Simulation summary

Bi<sub>3</sub>I<sub>2</sub>LiO<sub>4</sub> in Amm2, No. 38
functional: r²SCAN shifted to the HSE06 gap
optical absorption edge at 1 μm⁻¹ (direct transitions only): 3.19 eV
computed blueshift of the absorption onset from the bandgap: 0.51 eV
optical absorption edge at 10 μm⁻¹ (direct transitions only): 3.69 eV
589 nm absorption coefficient due to k-conserving transitions: 0.00 per μm
limiting efficiency of a 0.5-micrometre-thick solar cell based on the direct absorption spectrum: 2.3 %

CoTe2I in P-1
functional: r²SCAN+rVV10
interband ε<sub>2</sub> at 0.5 eV: 34
interband ε<sub>2</sub> at 0.75 eV: 21
interband ε<sub>2</sub> at 1 eV: 15
interband ε<sub>2</sub> at 1.25 eV: 15
interband ε<sub>2</sub> at 1.5 eV: 15
interband ε<sub>2</sub> at 2 eV: 15

C<sub>12</sub>H<sub>11</sub>ClN<sub>4</sub>O<sub>4</sub> in P-1, No. 2
functional: r²SCAN+rVV10
mean Bader charge on carbon atoms: 0.41 e
mean Bader charge on hydrogen atoms: 0.21 e
mean Bader charge on oxygen atoms: -0.87 e
mean Bader charge on nitrogen atoms: -0.90 e
mean Bader charge on chlorine atoms: -0.20 e

Tb3WB7 in Cmcm
functional: r2SCAN
C44: 161 GPa
C55: 190 GPa
C66: 159 GPa

ZnNi9O10 in P-1
functional: r²SCAN+U
saturation magnetisation μ_0M_s: 0.13 T

MoPtTi<sub>2</sub> in P4/mmm, No. 123
functional: r2SCAN
ratio of absorption cross-section to particle volume for a small sphere suspended in water at wavelengths of 400 to 700 nm: 11 μm²/μm³
ratio of absorption cross-section to particle volume for a small sphere suspended in water at wavelengths of 700 to 1350 nm: 3.2 μm²/μm³

CdRb<sub>2</sub>Te<sub>4</sub>U in P2/m, No. 10
functional: r²SCAN+rVV10
absolute local spin moment on U including SOC: 2.09 μB
total spin mag. moment incl. SO coupling: 1.93 μB per formula unit

Tl3Sc2US6 in C2/m
functional: r2SCAN
splitting between the top valence band and the next same-spin band: 0.00 eV

Br<sub>6</sub>CdKSb in P312, No. 149
functional: r²SCAN+rVV10
basal-plane hole effective mass: 7.1 m_e
m<sub>h</sub>* (∥ c): 2.6 m_e

CrH<sub>6</sub>NaSr in F-43m, No. 216
functional: HSE06
computed E<sub>g</sub>: 4.82 eV

NbSe2IBr in P-1
functional: r²SCAN+rVV10
mean Bader basin volume V<sub>Bader</sub> of Nb: 13.6 Å^3
mean Bader basin volume V<sub>Bader</sub> of Se: 27.7 Å^3
mean Bader basin volume V<sub>Bader</sub> of I: 40.0 Å^3
mean Bader basin volume V<sub>Bader</sub> of Br: 31.2 Å^3

Pd<sub>6</sub>Sc<sub>5</sub>Zn in Immm, No. 71
functional: r2SCAN
interband ε<sub>2</sub> at 0.5 eV: 106
interband ε<sub>2</sub> at 0.75 eV: 38
interband ε<sub>2</sub> at 1 eV: 18
interband ε<sub>2</sub> at 1.25 eV: 9.5
interband ε<sub>2</sub> at 1.5 eV: 6.5
interband ε<sub>2</sub> at 2 eV: 5.1

beta-gallium oxide hydroxide
functional: r2SCAN
formation enthalpy: -1.71 eV atom⁻¹
experiment: GaO(OH) (Pnma): formation enthalpy = -705.1 kJ/mol, or -1.827 eV/atom (powder, from solubility measurements and heat-capacity entropy)

SrPuCl4 in C2/c
functional: r²SCAN+U
computed E<sub>g</sub>: 0.81 eV

C<sub>24</sub>H<sub>10</sub>Br<sub>2</sub>F<sub>8</sub>N<sub>4</sub> in P-1, No. 2
functional: r²SCAN+rVV10
m*<sub>DOS</sub> (electrons): 9.5 m_e
effective density of states in the conduction band at 300 K: 7.4e+20 cm^-3
energy separation to the next conduction band: 0.42 eV
hole density-of-states effective mass: 20 m_e
effective density of states for holes at T = 300 K: 2.3e+21 cm^-3
VB1–VB2 splitting: 0.09 eV

CdSO₄·H₂O in P2₁/c, monoclinic
functional: r2SCAN
VB1–VB2 splitting: 0.07 eV

F<sub>8</sub>H<sub>2</sub>KTc in P-1, No. 2
functional: r²SCAN+rVV10
splitting between the top valence band and the next same-spin band: 0.03 eV
absolute energy difference between the majority- and minority-spin VBMs: 2.55 eV

MgN<sub>4</sub>Sc<sub>2</sub>Ta in P2/m, No. 10
functional: r2SCAN
DOS(E<sub>F</sub>) (with SOC): 0.15 per eV per atom
cohesive energy with SOC: 6.31 eV atom⁻¹

C24H8 in Cmc21
functional: r²SCAN+rVV10
NN C–H separation: 1.09 Å
closest C–C contact distance: 1.22 Å

CuHfRhSc in F-43m, No. 216
functional: r2SCAN
interband ε<sub>2</sub> at 0.5 eV: 91
interband ε<sub>2</sub> at 0.75 eV: 52
interband ε<sub>2</sub> at 1 eV: 26
interband ε<sub>2</sub> at 1.25 eV: 12
interband ε<sub>2</sub> at 1.5 eV: 8.4
interband ε<sub>2</sub> at 2 eV: 8.3

MgRhAuIn in P4mm
functional: r2SCAN
C11: 148 GPa
C12: 104 GPa
C13: 113 GPa
C33: 124 GPa
C44: 57.3 GPa
C66: 67.0 GPa

La<sub>12</sub>Si<sub>6</sub>Sn in Im-3, No. 204
functional: r2SCAN
electric field gradient V<sub>zz</sub> at La: 10.7 ×10²¹ V/m²
EFG asymmetry parameter η at the La site: 0.32
absolute value of eQV_zz/h at the lanthanum nucleus: 53.3 MHz
La NQR frequency ν<sub>NQR</sub> (highest line): 11.3 MHz
electric field gradient V<sub>zz</sub> at Sn: 0.00 ×10²¹ V/m²
electric field gradient V<sub>zz</sub> at Si: -1.86 ×10²¹ V/m²

Ca2Mg3Zn4 in C2/m
functional: r2SCAN
real part of the relative permittivity at 633 nm: -17
imaginary part of the dielectric constant at a wavelength of 633 nm: 12

In<sub>2</sub>SnTe<sub>4</sub>Th in P2/m, No. 10
functional: r²SCAN+rVV10 shifted to the HSE06 gap
refractive index (589 nm, 42° from c): 4.36
refractive index for 589 nm light polarised parallel to the b-axis: 4.51
principal refractive index at 589 nm (24° from a): 5.19